hexagonal Cd2Bi (space group P6_3/mmc) by MACE-MPA-0 (machine-learned potential) (remark: without LO-TO splitting) -> ω_max(Γ) 100 1/cm
cubic ordered Sc0.5In0.5N (space group Fd-3m) by DFT-PBE -> bulk elastic modulus 179 GPa
trigonal ordered In0.5Ga0.5Sb (space group P3m1), (0001)-plane biaxial strain: -3% by DFT-PBE -> energy difference ΔE with respect to the unstrained lattice 17.82 meV/atom, mean in-plane stress σ∥ (positive = tensile) -2.978 GPa
cubic CuAg2Sn (space group Fm-3m), lattice fixed to that of LiAg2Sn by DFT-PBE -> DOS near EF (about ±0.2 eV) 0.234 states/eV per atom, average band velocity magnitude at EF 11.22 10⁵ m/s, direction-averaged Drude plasma frequency 6.417 eV, bulk resistivity × MFP, directional mean 13.63 10⁻¹⁶ Ω m²
Li4NCl (space group R-3m), -2% biaxial strain in the (0001) plane by GLLB-SC (remark: doubtful) -> hole conductivity effective mass (directional harmonic mean) 1.079 mₑ
orthorhombic ordered Hg0.5Cd0.5Se0.5Te0.5 (space group Pmm2), (010)-plane biaxial strain: -4.5% by PBEsol+D3(BJ) -> energy difference ΔE with respect to the unstrained lattice 25.47 meV/atom, mean in-plane stress σ∥ (positive = tensile) -2.896 GPa
rhombohedral ordered AlSe0.5S0.5 (space group R3m), pressure: 4.5 GPa by DFT (LDA) -> hole conductivity effective mass (directional harmonic mean) 0.378 mₑ
orthorhombic WMo2Si6 (space group C222), (010)-plane biaxial strain: +2% by DFT-PBEsol -> calculated energy band gap 0.0 eV
4H-Au (space group P63/mmc), started as P63/mmc by RPBE -> calculated energy band gap 0.0 eV [measured: Au (phase not stated): band gap 0 eV (a metal, no gap)]
orthorhombic CaMgCr4O8 (space group Pmmn) by PBE+U -> net spin moment 0.0 μ_B/atom
tetragonal TiTaRu2 (space group P4/mmm) by PET-OMat-S (machine-learned potential) -> elastic tensor component C44 82.10 GPa, VRH Poisson's ratio 0.353, longitudinal acoustic velocity (polycrystalline average) 5.254 km s⁻¹, transverse elastic wave velocity in the polycrystal 2.507 km s⁻¹, Debye temperature derived from elastic moduli 338.4 K
rhombohedral ordered SnSe0.5Te0.5 (space group R-3m), [1-100] axis strained uniaxially by +3% by DFT-PBE -> energy difference ΔE with respect to the unstrained lattice 4.301 meV/atom, longitudinal stress in uniaxial tension (+) or compression (−) 1.527 GPa
hexagonal La3AgGeS7 (space group P6_3), (0001)-plane biaxial strain: -1% by DFT-r2SCAN -> hole conductivity effective mass (directional harmonic mean) 1.059 mₑ, energy difference ΔE with respect to the unstrained lattice 1.612 meV/atom, mean in-plane stress σ∥ (positive = tensile) -1.035 GPa
monoclinic ordered CuIn0.5Al0.5O2 (space group C2/m), (010)-plane biaxial strain: -1% by DFT-PBEsol -> energy difference ΔE with respect to the unstrained lattice 2.889 meV/atom, mean in-plane stress σ∥ (positive = tensile) -3.731 GPa
Ca2TiRuO6 (space group P4/mmm) by DFT-r2SCAN -> DOS near EF (about ±0.2 eV) 0.311 states/eV per atom
NaBiF4 (space group R-3m) by DFT (LDA) -> ε(0) 14
cubic ordered ZrSe0.75S0.25 (space group Pm-3m) by PET-OMat-S (machine-learned potential) -> mean atomic volume 20 A^3/atom
orthorhombic AgCd2CCl (space group Imma), ordered Ima2 structure by optB88-vdW (remark: doubtful: it includes the strain energy of another functional's geometry) -> E_f 0.2 eV atom⁻¹
orthorhombic TlCu2Br3 (space group Cmcm) by MACE-MPA-0 (machine-learned potential) -> E_f -0.6 eV atom⁻¹
HfPtS4 (space group C2/m) by PBE+D3(BJ) -> electron effective mass m* 0.39 mₑ
orthorhombic KCO2 (space group Pbam), strained +4.5% in shear between [010] and [001] by DFT-PBEsol (remark: doubtful) -> hole conductivity effective mass (directional harmonic mean) 2.949 mₑ
B-niobium pentoxide (space group C2/c) by DFT-PBE -> E_f -2.7 eV atom⁻¹ [measured: Nb2O5 (phase not stated): formation enthalpy -1903.3 kJ/mol]
tetragonal Hf3SnO8 (space group P-4m2) by DFT-PBE -> mean atomic volume 11 A^3/atom
zinc-blende gallium nitride by Stillinger-Weber (force field) -> total energy per atom referenced to the wurtzite (B4) structure 0.00 meV/atom
monoclinic GeZr2TiO8 (space group C2/m) by DFT-PBEsol -> mean atomic volume 11 A^3/atom
monoclinic TaSbS5 (space group Pm) by HSE06@PBE -> calculated energy band gap 1.3 eV
La2Ru6InSi3 (space group Pmm2) by MACE-MPA-0 (machine-learned potential) (remark: doubtful: it relaxed to a cell whose proportions differ from the given one's by over 8%) -> lowest optical-branch frequency at the BZ center (negative for an imaginary mode) 35.30 1/cm
tetragonal ordered In0.8Al0.2N (space group I4/mmm) by SevenNet-0 (machine-learned potential) -> elastic tensor component C44 92.30 GPa, VRH Poisson's ratio 0.308, longitudinal acoustic velocity (polycrystalline average) 6.138 km s⁻¹, transverse elastic wave velocity in the polycrystal 3.231 km s⁻¹, Debye temperature derived from elastic moduli 465.5 K
rhombohedral CoBi2GeO6 (space group R3), biaxially strained by -2.25% in the (0001) plane, cell otherwise fixed by DFT (LDA) -> mean nearest-neighbour distance 1.978 Å, min. Ge–1NN distance 1.853 Å, maximum first-shell bond length around germanium 1.913 Å
moissanite-6H (silicon carbide), P63mc before relaxation by rev-vdW-DF2 -> mean atomic volume 10 A^3/atom [measured: volume 10.36 Å³/atom (6-layer polytype, diffraction)]
CaCu5-type LaCo5 (space group P6/mmm) by MACE-MPA-0 (machine-learned potential) -> E_f 0.0 eV atom⁻¹
cubic titanium dioxide (TiO2) (space group Fm-3m), lattice fixed to that of ZrO2 by DFT-PBEsol -> hole conductivity effective mass (directional harmonic mean) 0.573 mₑ [measured: unstrained TiO2 (anatase, I41/amd): hole mass 0.8 m_e (298 K)]